DFT results

| Formula | Space group | System | expt. | Functional | Remark | Highest-frequency Γ mode without LO–TO splitting [cm⁻¹] |
|---|---|---|---|---|---|---|
| WZ InP | - | uniaxial [11-20] strain of -0.8% | unstrained InP (zinc blende, F-43m): highest zone-centre phonon 305 cm⁻¹ (single crystal, 300 K, Raman scattering) | HSE06 hybrid DFT | without LO-TO splitting | 337 |
| Co4Ti3Ni | No. 229 | - | - | PET-OMat-S (machine-learned potential) | without LO-TO splitting | 304 |
| NbTa2C2 | R-3m | - | - | DFT (PBEsol) | without LO-TO splitting | 641 |
| Mn2CoZn | P4mm | +1.5% biaxial strain in the (100) plane | - | DFT (PBEsol) | doubtful; without LO-TO splitting | 268 |
| CdGa2O4 | P-42m | +2.4% biaxial strain in the (001) plane, other dimensions held | - | r2SCAN+D4 | without LO-TO splitting | 667 |
| MgHg5S2Te4 | No. 156 | - | - | DFT (PBEsol) | without LO-TO splitting | 270 |
| KNaYScTe4 | P2/m | - | - | DFT (PBEsol) | without LO-TO splitting | 216 |
| B2Al4P5As | No. 156 | - | - | HSE06 hybrid DFT | without LO-TO splitting | 730 |
| ScBiO2I2 | No. 99 | with the lattice vectors of YBiO2I2 | - | r2SCAN+D3(BJ) | without LO-TO splitting | 467 |
| Nb3Pd2 | No. 139 | (001) plane strained biaxially by -1.5% | - | PET-OMat-S (machine-learned potential) | without LO-TO splitting | 223 |
| PbSi2CGe2 | P3m1 | +3% biaxial strain in the (11-20) plane, other dimensions held | - | r2SCAN meta-GGA | without LO-TO splitting | 692 |
| ScRhPt2 | No. 123 | uniaxial [100] strain of -2% | - | r2SCAN meta-GGA | without LO-TO splitting | 241 |